First-principles data

| Crystal | Symmetry | System | experimental value | Method | Remark | Energy of formation [eV/atom] |
|---|---|---|---|---|---|---|
| SiSeS | P4/mbm | - | - | HSE06 hybrid DFT | - | 0.33 |
| Ba₂KCsSb₂ | P6̄m2 | - | - | r2SCAN meta-GGA | - | -1.00 |
| Al₆MnSr | P4/mmm | - | - | MACE-MPA-0 (machine-learned potential) | - | -0.15 |
| Fe₅Si | P4/mmm | - | - | MS1 | - | -0.10 |
| CoMn₂Si | F4̄3m | - | - | SOGGA | - | -0.47 |
| Ta2Nb3Au | Cmmm | - | - | OFR2 | - | -0.04 |
| AlMnGe | I4mm | - | - | rSCAN | - | -0.07 |
| C₂N₂O | Cmce | - | - | r2SCAN+D4 | - | 0.48 |
| MoCd12 | Im-3 | - | - | MACE-MPA-0 (machine-learned potential) | - | 0.14 |
| LuYLi₂S₄ | I4̄m2 | - | - | r2SCAN-L | - | -2.04 |
| CaPt3B | P4mm | - | - | DFT (PBEsol) | - | -0.70 |
| ordered SnS₀.₅Se₁.₅ | C2/m | C2/m order with 46% unlike pairs | - | r2SCAN+D3(BJ)-ATM | - | -0.36 |
| Ga₄B₂P₅Sb | P3m1 | - | - | rMS-RPBEl | doubtful: it includes the strain energy of another functional's geometry | -0.07 |
| Fe6InSi | P-6m2 | - | - | r2SCAN-L | - | 0.02 |
| NaSnTe2 | I4/mcm | - | - | r2SCAN meta-GGA | - | -0.53 |
| C6Cl6 | P21/c | - | formation enthalpy = -127.6 kJ/mol, or -0.1102 eV/atom (298 K, quoted from CRC Handbook) | SCAN+rVV10 | doubtful: it includes the strain energy of another functional's geometry | -0.16 |
| Cr₅Ta | Cmmm | - | - | DFT (PBEsol) | - | 0.06 |
| AlCuTe₂ | P4₂/m | - | - | SCAN | doubtful: it includes the strain energy of another functional's geometry | -0.23 |
| Zr4Ag | C2/m | - | - | r2SCAN meta-GGA | - | 0.00 |
| Cs2CuSnTeSe3 | Cm | - | - | MACE-MPA-0 (machine-learned potential) | - | -0.62 |
| Mg₂SiO₄ | P3̄m1 | - | Mg2SiO4 (forsterite, Pnma): formation enthalpy = -2177 kJ/mol (298.15 K) | PBEsol+D3 | doubtful: it includes the strain energy of another functional's geometry | -2.86 |
| Co₂VW₂Si₄ | P3m1 | - | - | r2SCAN meta-GGA | - | -0.04 |
| ZnPtHfMg | P4̄2m | - | - | TM | doubtful: it includes the strain energy of another functional's geometry | -0.56 |
| RhAuMnHf | F4̄3m | - | - | r2SCAN meta-GGA | - | -0.56 |
| Ni₉Ca₂Sr | R3̄m | - | - | MACE-MPA-0 (machine-learned potential) | - | -0.11 |
| HgPbSeTe | P2/m | - | - | optPBE-vdW | doubtful: it includes the strain energy of another functional's geometry | -0.21 |
| BiGa₂Sb | P4̄m2 | P-4m2 order with 17% unlike pairs | - | AM05 | doubtful: it includes the strain energy of another functional's geometry | -0.04 |
| ordered CdS₀.₅Se₀.₅ | I4₁/amd | - | - | DFT (PBEsol) | - | -0.49 |
| TaCuF₆ | C2/m | - | - | rev-vdW-DF2 | - | -2.73 |
| SnPd₂ | P6₃/mmc | - | - | SCAN | doubtful: it includes the strain energy of another functional's geometry | -0.49 |
| Pb3TaHf2O9 | P-3m1 | - | - | DFT (PBEsol) | - | -2.47 |
| Pt₂YP₂ | P4/nmm | - | - | SCAN | doubtful: it includes the strain energy of another functional's geometry | -1.12 |